First-principles data

Compound & Space group & System & experimental value & Theory & Remark & Result \\
\hline
Zn2Cd2SSeTe2 & Pmm2 & - & - & GGA-PBE & doubtful & mh* (harmonic average over directions) 0.153 m0 \\
CdHgSTe (11-20) surface & P3m1 & film 4.4 angstroms in thickness & - & GGA-PBEsol & - & surface formation energy 0.1 J/m2 \\
ordered Hf0.5Zr0.5O2 (010) surface & P21/m & film 3.6 angstroms in thickness & - & SevenNet-l3i5 (machine-learned potential) & - & surface formation energy 0.8 J/m2 \\
Zr2O2STe & P21 & - & - & MACE-MPA-0 (machine-learned potential) & - & mean atomic volume 17 Å^3/atom \\
LuF3 (10-10) surface & P-3m1 & film 13.2 angstroms in thickness & - & HSE06@PBE & - & calculated energy gap 9.9 eV \\
Pb2SnO3 & P21/m & sheet, 2 layers & - & HSE06@PBE & - & CBM depth below vacuum 2.5 eV \\
HfGeO4 & Cmmm & neutral V_Ge, 48 atoms/cell & - & HSEsol & - & calculated widest band gap in the vicinity of the Fermi level 1.850 eV; calculated occupied-unoccupied gap 0.611 eV; largest local magnetic moment (spin contribution) 0.675 μ_B \\
delafossite PdCoO2 & R-3m & - & - & GGA-PBE & - & mean atomic volume 11 Å^3/atom \\
TiNbC2 (11-20) surface & R-3m & film 4.6 angstroms in thickness & - & GGA-PBE & - & work function φ 3.9 eV \\
MnNbSi2 (001) surface & P21 & film 14.3 angstroms in thickness & - & r²SCAN & doubtful: it includes the strain energy of another functional's geometry & surface formation energy 2.1 J/m2 \\
MgO (001) surface & - & film 12.6 angstroms in thickness & surface energy = 1.2 J/m² ((001) face, extrapolated to 0 K) & GGA-PBEsol & - & surface formation energy 1.0 J/m2 \\
beta-Si3N4 (0001) surface & P63/m & film 4.4 angstroms in thickness & - & MS2 & - & ionization potential (IP) 5.9 eV \\
MgTe & Fm-3m & (001) surface, 11.9 Å film & - & TPSS & doubtful: it includes the strain energy of another functional's geometry & surface formation energy 0.3 J/m2 \\
Zn2NCl & P3m1 & sheet, 1 layer & - & PBE+D3(BJ) & - & formation enthalpy -0.2 eV per atom \\
CrTaO4 (110) surface & I41md & film 4.7 angstroms in thickness & bulk CrTaO4 (alloy, P42/mnm): band gap = 2.82 eV (UV-vis diffuse reflectance) & GGA-PBEsol & - & calculated energy gap 0.7 eV \\
CdP2 & I4122 & - & CdP2 (Pna21): volume = 23.07 Å³/atom (diffraction) & LDA & - & mean atomic volume 21 Å^3/atom \\
GeBi2Te4 & - & 2D slab, in-plane strain εxx = εyy = +1% & - & r²SCAN & - & ionization potential (IP) 5.4 eV \\
cubic BAs (110) surface & - & film 21.9 angstroms in thickness & - & PBE+D3(BJ) & doubtful: it includes the strain energy of another functional's geometry & surface formation energy 1.9 J/m2 \\
Fe3O4 & Fd-3m & Mn substituting for Fe (4-fold site), 1 in 12 & - & GGA-PBEsol & not the ground state & near-Fermi-level density of states (DOS, window half-width ≈ 0.4 eV) 0.836 states/eV per atom; spin polarisation near the Fermi level -87.89 %; net spin magnetisation per cell 25 μ_B; largest local magnetic moment (spin contribution) 4.023 μ_B \\
Mg2Ag4SiGeTe8 & C2 & - & - & GGA-PBE & doubtful: it includes the strain energy of another functional's geometry & energy of mixing ΔE_mix (reference states: MgAg2GeTe4 and MgAg2SiTe4, both in space group I-4) 0.540 meV per atom \\
tetragonal HfO2 & - & neutral V_Hf, 24 atoms/cell & - & r²SCAN & - & net spin magnetisation per cell 4 μ_B; largest local magnetic moment (spin contribution) 0.673 μ_B \\
Mg2PCl & P3m1 & neutral V_P, 36 atoms/cell & - & PBE+D3 & doubtful: a missing or small moment may come from starting with too little spin, or none & net spin magnetisation per cell 0.000 μ_B; largest local magnetic moment (spin contribution) 0.000 μ_B \\
Zr4AlPb (11-20) surface & P-6m2 & film 10.0 angstroms in thickness & - & SevenNet-0 (machine-learned potential) & - & surface formation energy 1.0 J/m2 \\
Ti4SnGeO12 & C222 & - & - & HSE & doubtful: it includes the strain energy of another functional's geometry & energy of mixing ΔE_mix (reference states: Ti2SnO6 and Ti2GeO6, both in space group C222) 2.324 meV per atom \\